First-principles data

Q: What does DFT-LDA give for MgZn3O4 (space group Cm) (-2.4% biaxial strain in the (100) plane) (remark: doubtful: it includes the strain energy of another functional's geometry)?
A: The strain energy is 1.517 meV atom⁻¹.

Q: What does MS2 give for 2H-PbI₂?
A: The orientationally averaged effective hole mass (harmonic average) is 0.692 m_0.

Q: What does DFT (PBE) give for orthorhombic Ti₃TaO₈ (space group C222)?
A: The average volume per atom is 12.1 Å^3/atom.

Task: estimate the TASK result for trigonal ZrS₂ (space group P3̄m1) (biaxially strained by -0.5% in the (0001) plane).
Answer: conduction-band effective mass 0.61 m_0

Task: estimate the DFT (PBEsol) result for In2GaP3 (space group P3m1) (+1% biaxial strain in the (0001) plane).
Answer: average volume per atom 23.9 Å^3/atom

Q: What does DFT (PBE) give for orthorhombic PbGe₃O₈ (space group Cmmm)?
A: The bulk modulus is 168 GPa.

Q: What does DFT (PBEsol) give for a 2D sheet of Ge₂CO₂ (+3% in-plane biaxial strain)?
A: The strain energy is 17.64 meV atom⁻¹ and the average in-plane stress (tensile positive) is 4.777 N/m.

Task: estimate the Stillinger-Weber (force field) result for trigonal ordered Cd₀.₅Zn₀.₅S₀.₇₅Se₀.₂₅ (space group P3m1) (biaxially strained by +1% in the (0001) plane).
Answer: lowest Γ-point phonon frequency excluding acoustic modes (imaginary reported as negative) 31.16 1/cm

Task: estimate the DFT-LDA result for cubic perovskite CaCsCl₃ (space group Pm3̄m).
Answer: ν_H 0.282, longitudinal wave velocity of the polycrystalline aggregate 4.181 km s⁻¹, isotropic aggregate V_S 2.305 km s⁻¹ and Θ_D (elastic) 249.1 K

Task: estimate the mBJ result for orthorhombic Zn₃CaO₄ (space group Amm2) (biaxially strained by +2% in the (010) plane).
Answer: conduction-band effective mass 0.40 m_0

Q: What does DFT (PBEsol) give for trigonal NbZr₂N₃ (space group P3̄m1) (biaxially strained by +2% in the (0001) plane, cell otherwise fixed)?
A: The calculated band gap E_g is 0.00 eV.

Task: estimate the DFT (PBEsol) result for Cd4SSeTe2 (space group Pm) (+1.2% biaxial strain in the (001) plane).
Answer: average volume per atom 30.5 Å^3/atom

Task: estimate the r2SCAN+rVV10 result for orthorhombic TaPb₂ScO₆ (space group Amm2).
Answer: average volume per atom 13.6 Å^3/atom

Task: estimate the DFT (PBE) result for monoclinic SnGeO₃ (space group C2/c).
Answer: orientationally averaged effective hole mass (harmonic average) 1.268 m_0

Task: estimate the DFT (r2SCAN) result for triclinic ordered NbAs₀.₇₅P₀.₂₅ (space group P1) (P1 atomic arrangement with 50% mixed pairs).
Answer: energy relative to the Cm ordering 5.095 meV atom⁻¹

Q: What does DFT (PBE) give for orthorhombic Ge₂C (space group Imma)?
A: The average volume per atom is 16.2 Å^3/atom.

Task: estimate the DFT (r2SCAN) result for hexagonal WO₃ (space group P6/mmm).
Answer: calculated band gap E_g 0.91 eV
As measured, WO3 (hexagonal, P6/mmm) has an optical gap of 3.17 eV (nanostructure, hydrothermal nanosheet film grown with 20% ethanol, UV-Vis Tauc plot).

Q: What does hybrid DFT (HSE06) give for rhombohedral CrGeO₃ (space group R3̄)?
A: The calculated band gap E_g is 1.73 eV.

Q: What does HSE06@PBE give for trigonal Zn₆SSe₃Te₂ (space group P3m1)?
A: The calculated minimum direct band gap is 1.115 eV.

Q: What does DFT-LDA give for KScHf2O6 (space group Amm2) (remark: doubtful)?
A: The conduction-band effective mass is 1.86 m_0.

Task: estimate the AM05 result for orthorhombic Al₂GaBN₄ (space group Aem2) (remark: doubtful: it includes the strain energy of another functional's geometry).
Answer: energy relative to the I4̄ ordering 0.862 meV atom⁻¹

Q: What does DFT (PBE) give for tetragonal HfSrO₃ ([100] axis strained uniaxially by +1.5%)?
A: The average volume per atom is 14.0 Å^3/atom.

Q: What does GFN1-xTB (tight binding) give for WMo3S8 (space group P-6m2) (+0.75% uniaxial strain along [11-20])?
A: The conduction-band effective mass is 0.87 m_0.

Task: estimate the HSEsol result for rock-salt InN (space group Fm-3m).
Answer: calculated band gap E_g 0.89 eV
In the lab, InN (phase not stated) shows a band gap of 0.7 eV (typical value).

Task: estimate the DFT (PBE) result for SnSi2O6 (space group C2) (-1.6% biaxial strain in the (001) plane).
Answer: strain energy 1.731 meV atom⁻¹ and mean in-plane stress (negative in compression) -1.004 GPa

Task: estimate the DFT (r2SCAN) result for fluorite-type CuAl₂ (space group Fm3̄m).
Answer: average volume per atom 15.8 Å^3/atom
Measurements on CuAl2 (I4/mcm) find a volume of 14.96 Å³/atom (diffraction).

Task: estimate the PBE+D3(BJ) result for Sn3SiS8 (space group P-3m1) (on the lattice of Sn3SiSe8).
Answer: orientationally averaged effective hole mass (harmonic average) 1.765 m_0

Q: What does DFT (PBEsol) give for CuAu-type In₀.₅Ga₀.₅P?
A: The lowest Γ-point phonon frequency excluding acoustic modes (imaginary reported as negative) is 79.11 1/cm.

Q: What does HSE06@PBE give for trigonal Cs₃Sb₂I₉ (space group P3̄m1)?
A: The calculated band gap E_g is 2.03 eV.
Experimentally, it has a band gap of 2.05 eV (layered perovskite).

Task: estimate the DFT (PBEsol) result for orthorhombic Ti₂WNbO₈ (space group Immm) (+4.5% strain along the [100] axis, no transverse cell relaxation).
Answer: N(E) within ~0.4 eV of E_F 0.620 states/eV per atom, strain energy 24.51 meV atom⁻¹ and applied uniaxial stress (σ > 0 for tension) 15.99 GPa

Task: estimate the PBE+D3(BJ) result for AuBiSSe (space group R3m).
Answer: formation enthalpy -0.02 eV per atom

Task: estimate the DFT (PBEsol) result for a 2D sheet of MoS₂.
Answer: mean in-plane stiffness (2D Young's modulus) 132.9 N/m